Calculated properties

Compound, Symmetry, System, Method, Result, experiment
rock-salt MgS, Fm-3m, -, DFT (PBE), "longitudinal wave velocity of the polycrystalline aggregate 7.398 km/s; speed of sound (shear waves, polycrystal) 4.453 km/s; θD^el 560.9 K", -
φ-AgIn2, -, at a pressure of 2 GPa, DFT (PBEsol), ρph(300 K) in the ab plane 8.621 μΩ cm; ρph(300 K) along c 9.728 μΩ cm; total EPC strength λ 0.561; electron mean free path at 300 K 10.99 nm, -
BeZn3Se4, P-43m, -, DFT (PBEsol), arithmetic mean of the Voigt and Reuss shear moduli 33.12 GPa; E_Hill 85.66 GPa; maximum zone-centre phonon frequency ω_max of the modelled cell 464.1 cm-1; ZnSe–BeSe mixing energy (F-43m endmembers as reference) 15.48 meV per atom; νH 0.293; longitudinal wave velocity of the polycrystalline aggregate 4.671 km/s, -
2H-SiC, P63mc, at 5 GPa, MEAM (force field), atomic volume 10 Å³/atom, SiC (P63mc) at ambient pressure: volume 10.34 Å³/atom (diffraction)